DFT results

With r2SCAN+D3(BJ)-ATM, we obtain for monoclinic Cu3In2O6Sc [#12] an electron effective mass of 0.62 m₀.
Calculations on monoclinic GeHfO4 [#13] with PBE yield a compression modulus of 170 GPa. In experiments on GeHfO4 (I41/a), the bulk modulus is 242 GPa (high-pressure angle-dispersive powder X-ray diffraction).